{"formula": "alpha-InCuSe2", "case": "(1 1 0) facet, film 10.2 angstroms in thickness", "xc": "DFT (LDA)", "conduction band minimum below the vacuum level [eV]": 4.64, "experiment": "InCuSe2 (chalcopyrite, I-42d): electron affinity = 4.58 eV (300 K)"}
{"formula": "Mn4Co3IrSi4", "sg": "Pm", "xc": "r²SCAN+rVV10", "remark": "doubtful: it includes the strain energy of another functional's geometry", "alloy formation enthalpy from the Pnma parent compounds MnCoSi and MnIrSi [meV atom⁻¹]": 9.570}
{"formula": "rhombohedral GaS", "sg": "R-3m", "case": "2D sheet, number of layers: 1", "xc": "vdW-DF-C09", "theoretical minimum direct band gap [eV]": 2.785, "experiment": "GaS (3-layer polytype, R-3m): band gap = 2.55 eV (film, room-temperature photoluminescence)"}
{"formula": "orthorhombic PtTiSi2", "sg": "Pmn21", "case": "(1 0 0) facet, film 7.1 angstroms in thickness", "xc": "DFT (LDA)", "density of electronic states g(E) within roughly 0.2 eV on either side of the Fermi level [states/eV per atom]": 0.627}
{"formula": "1T-PdTe2", "case": "(10-10) facet, film 17.7 angstroms in thickness", "xc": "revPBE", "density of electronic states g(E) within roughly 0.2 eV on either side of the Fermi level [states/eV per atom]": 0.434}
{"formula": "monoclinic MnSSe", "sg": "P2/m", "case": "2D sheet, thickness of 2 layers", "xc": "DFT (LDA)", "density of electronic states g(E) within roughly 0.2 eV on either side of the Fermi level [states/eV per atom]": 0.511, "spin polarization near EF [%]": -34.63, "largest local spin magnetic moment μ_spin [μ_B]": 2.573}
{"formula": "monoclinic SnPb5O6", "sg": "Pm", "case": "2D sheet, thickness of 2 layers", "xc": "PBE0@PBE", "remark": "doubtful", "valence band maximum below the vacuum level [eV]": 4.68}
{"formula": "rhombohedral ordered Sn0.5Ge0.25Si0.25", "sg": "R3m", "xc": "DFT-PBEsol", "remark": "doubtful", "Voigt–Reuss–Hill shear modulus [GPa]": 31.60, "modulus of elasticity (Hill average) [GPa]": 80.17, "stiffness matrix element C11 [GPa]": 105.2, "stiffness matrix element C12 [GPa]": 38.19, "stiffness matrix element C13 [GPa]": 30.56, "stiffness matrix element C33 [GPa]": 110.1}
{"formula": "trigonal ordered MoS0.5Se1.5", "sg": "P3m1", "xc": "HSE06@PBE", "theoretical largest energy gap near the Fermi level [eV]": 1.150, "theoretical energy separation between the highest filled and lowest empty states [eV]": 1.150}
{"formula": "monoclinic ordered Sc0.75Al0.25N", "sg": "P21/m", "xc": "DFT-PBEsol", "volume [Å^3/atom]": 10.5}
{"formula": "orthorhombic MoW3Se6Te2", "sg": "Pmm2", "case": "substitutional As on the Se site (AsSe) (site 3 of 3), substitution level 1/12", "xc": "B3LYP", "remark": "doubtful", "theoretical largest energy gap near the Fermi level [eV]": 0.758, "net magnetic moment of the simulation cell (spin only) [μ_B]": 0.000, "largest local spin magnetic moment μ_spin [μ_B]": 0.000}
{"formula": "tetragonal TiSnPb2O6", "sg": "I4/m", "case": "(1 0 0) facet, film 11.4 angstroms in thickness", "xc": "DFT-PBEsol", "remark": "doubtful: it includes the strain energy of another functional's geometry", "surface formation energy [J/m2]": 1.11}
{"formula": "ordered AlTe0.5Se0.5", "case": "2D sheet", "xc": "HSEsol", "theoretical energy gap [eV]": 2.30}
{"formula": "SrSi2", "sg": "P4332", "case": "(001) surface, 4.9 Å film", "xc": "DFT-PBE", "work function φ [eV]": 3.34}
{"formula": "tetragonal Li4NF", "sg": "I41/a", "case": "neutral N-site vacancy (VN), 24-site supercell, all Δμ = 0 relative to the elemental phases", "xc": "PBE+D3(BJ)", "remark": "doubtful: it includes the strain energy of another functional's geometry", "E_f [eV]": 3.90}
{"formula": "In2GeSiO7", "sg": "Cm", "case": "P substituting for O (site 1 of 5), 1 in 21", "xc": "HSE06@PBE", "remark": "doubtful: differences from other cells or methods may come from unequal k-meshes, smearings or other settings", "largest local spin magnetic moment μ_spin [μ_B]": 0.277}
{"formula": "trigonal CdMg2Cl6", "sg": "P-31m", "xc": "PBEsol+D3(BJ)", "remark": "doubtful", "directionally averaged hole effective mass (harmonic mean) [m0]": 1.565}
{"formula": "monoclinic Ga2In2SSe3", "sg": "Cm", "case": "2D sheet, number of layers: 1", "xc": "PET-OMAD-S+D3(BJ) (machine-learned potential)", "formation energy from the elements [eV per atom]": -0.41}
{"formula": "monoclinic BiSbAsPO8", "sg": "Pm", "xc": "DFT-PBEsol", "volume [Å^3/atom]": 14.1}
{"formula": "Al4Sb3N", "sg": "P-43m", "xc": "DFT-HSE06", "theoretical energy gap [eV]": 0.00}
{"formula": "Sc3InN4", "sg": "Pmmm", "xc": "DFT-HSE06", "theoretical largest energy gap near the Fermi level [eV]": 1.672, "theoretical energy separation between the highest filled and lowest empty states [eV]": 1.672}
{"formula": "trigonal MoWSeTe3", "sg": "P3m1", "xc": "rev-vdW-DF2", "cell parameter a [Å]": 3.474, "c [Å]": 13.84}
{"formula": "tetragonal SnZrLaKO6", "sg": "I4/mmm", "xc": "r²SCAN+D3(BJ)-ATM", "remark": "doubtful", "conduction-band effective mass [m0]": 3.39}
{"formula": "tetragonal Ni3S4", "sg": "I41/amd", "case": "substitutional Co on the Ni site (CoNi) (6-fold site), substitution level 1/12", "xc": "DFT-r2SCAN", "density of electronic states g(E) within roughly 0.4 eV on either side of the Fermi level [states/eV per atom]": 0.473}